Experiment gives Au2Ge2La (I4/mmm) a = 4.422, c = 10.45 Å (ThCr2Si2-type tetragonal, 300 K, powder XRD). Within PBE+D3, Au2Ge2La in I4/mmm is found to have a unit-cell edge length a of 4.427 angstrom and a c of 10.504 angstrom.
When Fe3Sn2 (R-3m) is measured, a = 5.344, c = 19.845 Å (rhombohedral). Within PBE, kagome Fe3Sn2 is found to have a unit-cell edge length a of 5.327 angstrom and a c of 19.819 angstrom.
Within HSEsol, NaAsS2 in P21/c is found to have a unit-cell edge length a of 5.836 angstrom, a lattice parameter b of 11.328 angstrom, a c of 5.508 angstrom and a unit-cell angle β of 91.99 degrees.
When PdSn2 (I41/acd) is measured, a = 6.49, c = 24.39 Å (low-temperature, tI48). Within r2SCAN+D4, alpha-PdSn2 is found to have a unit-cell edge length a of 6.508 angstrom and a c of 24.471 angstrom.
Experimentally, NV (Fm-3m) has a = 4.136 Å (powder X-ray diffraction). cubic NV was studied in OFR2, where its unit-cell edge length a equals 4.090 angstrom.
When CuGaSe2 (I-42d) is measured, a = 5.607, c = 10.99 Å. chalcopyrite CuGaSe2 in I-42d was studied in optB86b-vdW, where its unit-cell edge length a equals 5.635 angstrom and its c equals 11.179 angstrom.
In the lab, As2O3 (P21/c) shows a = 4.546, b = 13.001 Å (X-ray diffraction, on the paper's own axes). Within LAK, claudetite (As2O3) is found to have a unit-cell edge length a of 4.627 angstrom, a lattice parameter b of 13.207 angstrom, a c of 6.864 angstrom and a unit-cell angle β of 128.09 degrees.
Experiment gives Br3Cr (R-3) a = 6.302, c = 18.332 Å (rhombohedral BiI3 type, 300 K, hexagonal setting, powder diffraction). Within vdW-DF2, Br3Cr in R-3 is found to have a unit-cell edge length a of 6.562 angstrom and a c of 18.890 angstrom.
Experimentally, CNb2Sn (P63/mmc) has a = 3.239, c = 13.87 Å (211 MAX phase, hexagonal, powder, 300 K, synchrotron XRD). CNb2Sn MAX phase was studied in vdW-DF2, where its unit-cell edge length a equals 3.368 angstrom and its c equals 14.021 angstrom.
Within revPBE+D3, full-Heusler Ru2SiV is found to have a unit-cell edge length a of 5.840 angstrom.
Experiment gives Ru2MnGe (Fm-3m) a = 5.985 Å (L21, 298 K). Ru2MnGe in Fm-3m was studied in PBE0, where its unit-cell edge length a equals 5.976 angstrom.
Measurements on SrTe (Fm-3m) find a = 6.65 Å (rock salt). rock salt SrTe was studied in BLYP, where its unit-cell edge length a equals 6.834 angstrom.